First-principles data

Crystal & Symmetry & Theory & Remark & Highest zone-center phonon [cm⁻¹] & observed \\
\hline
K2Hg2(SO3)Cl4 & P21/m & DFT (r2SCAN) & has imaginary modes; without LO-TO splitting & 1196 & - \\
AgCr4SnSe8 & F-43m & DFT (r2SCAN) & without LO-TO splitting & 275 & - \\
FeAsP & No. 14 & DFT (r2SCAN) & without LO-TO splitting & 430 & - \\
SrHgGeSe$_4$ & No. 40 & r²SCAN+rVV10 & without LO-TO splitting & 297 & - \\
α-Hg$_2$MoO$_4$ & No. 15 & r²SCAN+rVV10 & without LO-TO splitting & 891 & - \\
BaAl$_4$Sb$_2$O$_{12}$ & No. 87 & DFT (r2SCAN) & without LO-TO splitting & 830 & - \\
NaSrP$_3$O$_9$ & No. 2 & DFT (r2SCAN) & without LO-TO splitting & 1294 & - \\
Ag$_6$BiF$_{12}$ & No. 2 & DFT (r2SCAN) & without LO-TO splitting & 442 & - \\
CuHfF$_6$ & No. 225 & DFT (r2SCAN) & has imaginary modes; without LO-TO splitting & 680 & - \\
BaAg$_2$TiF$_8$ & No. 10 & DFT (r2SCAN) & without LO-TO splitting & 590 & - \\
CdSb$_2$O$_6$ & No. 162 & DFT (r2SCAN) & without LO-TO splitting & 665 & - \\
Mn2Zr3Se8 & C2/m & r²SCAN+rVV10 & without LO-TO splitting & 250 & - \\
pyroxene CaZnGe$_2$O$_6$ & - & DFT (r2SCAN) & without LO-TO splitting & 840 & highest zone-centre phonon 850.6 cm⁻¹ (polycrystal, 298 K, Raman spectroscopy) \\
CaMgIn$_4$S$_8$ & No. 160 & DFT (r2SCAN) & without LO-TO splitting & 377 & - \\
Pd2OCl2 & I41/amd & DFT (r2SCAN) & without LO-TO splitting & 643 & - \\
YAg$_3$Ti$_4$O$_{12}$ & No. 204 & DFT (r2SCAN) & without LO-TO splitting & 742 & - \\